Computed values

orthorhombic ZrHfY₂O₇ (Imma) by PBE => volume per atom 13.3 A^3/atom
HfZrSe2Te2 (P2/m), sheet, 2 layers by r2SCAN+D3(BJ) => workfunction 5.05 eV
InGaSb2 (P3m1) by PBE => incompressibility 39 GPa
tantalum disulphide, two-dimensional crystal by optB88-vdW => workfunction 6.19 eV
rhombohedral PbSi₉(11-20) (R3m), 5.9 Å film by r2SCAN => E_vac − E_CBM 3.92 eV
tetragonal thorium oxide selenide(100) (P4/nmm), 4.0 Å film by r2SCAN => ionization potential (IP) 6.31 eV
hexagonal Ni₂RbCsCl₆ (P-6m2) by r2SCAN => length of lattice vector a 7.114 angstrom, c lattice constant 5.922 angstrom
diamond cubic Si (Fd-3m) by optB88-vdW => Voigt–Reuss–Hill shear modulus 63.52 GPa, E_Hill 153.8 GPa, elastic stiffness c11 153.2 GPa, elastic stiffness c12 56.17 GPa, elastic stiffness c44 76.07 GPa, νH 0.210 [experimental value: shear modulus = 65.97 GPa (298 K), Young's modulus = 160 GPa (roughly), C11 = 165.6 GPa (300 K), C12 = 63.9 GPa (diamond, single crystal, pure), C44 = 80 GPa (cubic), Poisson's ratio = 0.28 (cubic)]
monoclinic ordered Sc₀.₂₅Al₀.₇₅N (Cm) by PBEsol => volume per atom 11.3 A^3/atom
NbW3S3Se5 (Pm) by LDA => volume per atom 19.1 A^3/atom
trigonal lithium zirconium nitride (P-3m1) by PET-OMAD-S (machine-learned potential) => E_f -1.26 eV atom⁻¹
Zr2NbCN2 (Imm2), O substituting for N (site 1 of 2), 10% O by r2SCAN => D(E) averaged from about 0.4 eV below to about 0.4 eV above EF 0.332 states/eV per atom
Pb2SSe (P4/mmm), (110) surface, 6.0 Å film by r2SCAN => ionization potential (IP) 4.49 eV
CsTlIBr2 (P4/mmm) by MACE-MPA-0 (machine-learned potential) => Debye temperature ΘD from the average sound velocity 102.4 K
monoclinic Pt₂HfSSe₅ (Cm) by PBE+D3(BJ) => average spacing between adjacent layers 5.630 angstrom
Li15Si4 (I-43d), neutral Si vacancy, 38-atom cell by PBEsol => D(E) averaged from about 0.4 eV below to about 0.4 eV above EF 0.196 states/eV per atom
orthorhombic ordered Cd₀.₂₅Zn₀.₇₅O (Amm2), neutral V_Zn (site 2 of 2), 32-atom cell by PBEsol (remark: doubtful: the moment doesn't fit the electron count, so bands are partly filled on this k-mesh) => total spin moment per cell 1.719 Bohr magnetons, maximum site-projected spin moment 0.238 Bohr magnetons
rhombohedral AuTlP₂(11-20) (R3m), 4.0 Å film by PBEsol => workfunction 5.04 eV
orthorhombic silver(I) sulfide(010) (Cmcm), 7.4 Å film by PBE => E_vac − E_CBM 3.79 eV [experimental value: Ag2S (P21/c): electron affinity = 3.66 eV]
hexagonal pentavanadium trisilicide, neutral Cᵢ, 32-atom cell by PBE => maximum host-atom displacement Δr_max 0.062 angstrom
cubic Mo₂WTa(110) (Fm-3m), 9.0 Å film by r2SCAN+rVV10 => workfunction 4.73 eV
PdSe2 (Pbca) by rev-vdW-DF2 => D(E) averaged from about 0.4 eV below to about 0.4 eV above EF 0.570 states/eV per atom
monoclinic Zn₅MgO₆ (Cm) by MACE-MPA-0+D3(BJ) (machine-learned potential) => incompressibility 139 GPa
rhombohedral Ga₂CO (R3m) by MACE-MPA-0 (machine-learned potential) (remark: without LO-TO splitting) => highest phonon wavenumber at q = 0 (without LO–TO splitting) 572 cm^-1
tetragonal zirconium silicon telluride(100) (P4/nmm), 3.7 Å film by HSE06 => workfunction 4.38 eV
Fe2GeSi (P21), (100) surface, 4.6 Å film by PBE => D(E) averaged from about 0.2 eV below to about 0.2 eV above EF 0.670 states/eV per atom, electron spin polarization in an energy window around EF -29.48 %, maximum site-projected spin moment 2.045 Bohr magnetons
TaSn2S3Se3, I substituting for S (site 1 of 3) in a sheet, 1 in 9 by r2SCAN => D(E) averaged from about 0.4 eV below to about 0.4 eV above EF 0.253 states/eV per atom
3R-niobium(IV) sulfide, two-dimensional crystal, 2 layers by rev-vdW-DF2 => cleaving energy 0.41 J/m2
Mo₂Se₂STe, two-dimensional crystal by LAK (remark: doubtful: it includes the strain energy of another functional's geometry) => alloy formation energy referenced to the corresponding Mo₂S₃Te and Mo₂Se₃Te sheets 1.493 meV atom⁻¹
monoclinic zinc hexafluorostannate (Pm) by PBE => calculated largest eigenvalue gap in the neighborhood of the Fermi level 1.760 eV, calculated ε(lowest unoccupied) − ε(highest occupied) 1.760 eV
trigonal AlYN₂(11-20) (P3m1), 3.5 Å film by PBEsol => mean distance to the closest neighbouring atom 1.890 angstrom, height difference between the highest and lowest nuclei in the film 1.987 angstrom, minimum interatomic distance 1.810 angstrom
orthorhombic Ga₃AlSb₃As (Amm2) by r2SCAN+rVV10 => calculated Eg 0.00 eV